DFT results

SbSeCl (space group R$\bar{3}$m, No. 166), nanosheet, 2-layer
functional: DFT-LDA
electron effective mass m*: 0.17 m_0

ZrHf$_6$CN$_6$ (space group Cm, No. 8), sulfur dopant on a nitrogen site (SN) (site 2 of 6), sublattice concentration 1/18
functional: r2SCAN+SOC
remark: doubtful: it includes the strain energy of another functional's geometry
energy of substitution: 2.59 eV

MoSTe (space group Pmmn, No. 59), nanosheet, 2-layer
functional: MS-PBEl
VBM depth below vacuum: 5.03 eV

Al$_3$NiPt$_2$Hf$_3$ (space group P$\bar{6}$2m, No. 189)
functional: PBEsol+DMFT
calculated electronic band gap: 0.00 eV

Ga4Al4AsSb7 (space group Cm)
functional: DFT (PBEsol)
ΔH$_f$: -0.14 eV atom⁻¹

Fe$_2$Ge, (10$\bar{1}$0)-oriented film, t ≈ 11 Å, outermost Fe atoms replaced with Co
functional: DFT (PBEsol)
magnetic moment: 1.32 Bohr magnetons per atom

NpO2F2 (space group R-3m), sheet, 1 layer
functional: mBEEF
maximum site-projected spin moment: 1.081 μB

Cd$_2$P$_3$I(010) (space group C2/c, No. 15), film 4.6 angstroms in thickness
functional: r2SCAN meta-GGA
calculated lowest direct band-gap energy E$_{dir}$: 0.545 eV
measured: bulk Cd2P3I (Cc): band gap = 1.83 eV

YCa$_3$(110) (space group P4/nmm, No. 129), film 8.0 angstroms in thickness
functional: HSE06 hybrid DFT
remark: doubtful: it includes the strain energy of another functional's geometry
surface energy γ: 0.55 J/m²

Y$_8$As$_4$P$_3$S (space group R$\bar{3}$m, No. 166)
functional: r2SCAN meta-GGA
DOS within ~0.4 eV of E$_F$: 0.161 states/eV per atom

ZnGaInO$_4$ (space group R3m, No. 160), gold dopant on a zinc site (AuZn), sublattice concentration 1/4
functional: r2SCAN meta-GGA
calculated max. energy gap near E$_F$: 0.400 eV
calculated energy gap between occupied and unoccupied states: 0.400 eV
measured: undoped ZnGaInO4 (R-3m): band gap = 3.5 eV (single crystal)

Mo$_3$S$_3$SeTe$_2$ (space group Cm, No. 8)
functional: rVV10
lowest optical-branch frequency at the BZ center (negative for an imaginary mode): 108.0 1/cm

BiSrNa (space group P$\bar{6}$2m, No. 189)
functional: HSE06 hybrid DFT
calculated electronic band gap: 0.73 eV

YWO4 (space group C2/c), neutral W vacancy, 24-atom cell
functional: HISS
DOS within ~0.4 eV of E$_F$: 0.162 states/eV per atom

NiTaSi (space group R$\bar{3}$m, No. 166), zinc dopant on a silicon site (ZnSi), sublattice concentration 1/8
functional: r2SCAN-L
remark: doubtful: it includes the strain energy of another functional's geometry
energy of substitution: 0.84 eV

FeWBaP$_2$(100) (space group I$\bar{4}$m2, No. 119), film 3.8 angstroms in thickness
functional: PBEsol+SOC
magnetic moment: 0.41 Bohr magnetons per atom

Y3Cu2Al (space group P4/mmm)
functional: DFT-LDA
DOS within ~0.4 eV of E$_F$: 0.778 states/eV per atom

MoPd6Al (space group P4/mmm), W substituting for Mo, 1 in 4
functional: MACE-MPA-0 (machine-learned potential)
energy of substitution: -0.04 eV

ordered Sc$_{0.6}$Al$_{0.4}$N (space group R$\bar{3}$m, No. 166), oxygen dopant on a nitrogen site (ON) (site 3 of 3), sublattice concentration 1/20
functional: r2SCAN meta-GGA
a-axis lattice constant: 3.065 angstrom
lattice constant c: 37.45 angstrom
doped-site bond distance d$_{avg}$, averaged over the 6 nearest neighbours: 2.213 angstrom
relative change in volume per atom: -0.167 %

Zr$_8$Sc(10$\bar{1}$0) (space group P6/mmm, No. 191), film 7.4 angstroms in thickness
functional: DFT-LDA
DOS within ~0.2 eV of E$_F$: 1.775 states/eV per atom

MoW$_2$Ta$_2$ (space group R$\bar{3}$m, No. 166)
functional: r2SCAN+SOC
DOS within ~0.2 eV of E$_F$: 0.519 states/eV per atom

InZnPt$_2$Sr (space group I$\bar{4}$m2, No. 119), copper dopant on a zinc site (CuZn), sublattice concentration 1/5
functional: WC
DOS within ~0.4 eV of E$_F$: 0.424 states/eV per atom

RhV$_4$(001) (space group C2/m, No. 12), film 13.1 angstroms in thickness
functional: rev-vdW-DF2
WF: 4.08 eV

Zn$_2$Au$_2$LaMg(11$\bar{2}$0) (space group P$\bar{3}$m1, No. 164), film 6.7 angstroms in thickness
functional: AM05
WF: 3.40 eV

PbPd$_2$La$_2$ (space group P4/mbm, No. 127)
functional: r2SCAN meta-GGA
a-axis lattice constant: 8.038 angstrom
lattice constant c: 3.918 angstrom
measured: a = 7.951, c = 3.934 Å (diffraction)

TaNb3As4Se4 (space group C2)
functional: HSE06 hybrid DFT
ΔH$_f$: -0.71 eV atom⁻¹

GaIn$_2$Ag$_9$ (space group P4/mmm, No. 123), neutral native indium interstitial (In$_{i}$), 24-atom supercell, elemental reference states
functional: DFT-LDA
remark: doubtful: it includes the strain energy of another functional's geometry
defect formation energy: 2.34 eV

VAgO$_3$ (space group P1, No. 1)
functional: r2SCAN meta-GGA
a-axis lattice constant: 3.553 angstrom
cell length b: 8.011 angstrom
lattice constant c: 9.222 angstrom

Zn$_3$AuSr (space group I4mm, No. 107), neutral strontium vacancy (VSr), calculated in a cell of 25 atoms
functional: r2SCAN meta-GGA
average outward movement of the atoms coordinating the defect site: -0.027 angstrom
maximum host-atom displacement Δr$_{max}$: 0.061 angstrom

Co2Pt (space group Pnma), (100) surface, 10.3 Å film
functional: DFT (PBEsol)
magnetic moment: 1.33 Bohr magnetons per atom

Sc2Te3 (space group P21/m), (010) surface, 4.1 Å film
functional: WC
calculated lowest direct band-gap energy E$_{dir}$: 1.324 eV

Ti$_2$Se$_3$ (space group R$\bar{3}$c, No. 167)
functional: DFT (PBEsol)
remark: without LO-TO splitting
highest Γ-point phonon frequency: 310 1/cm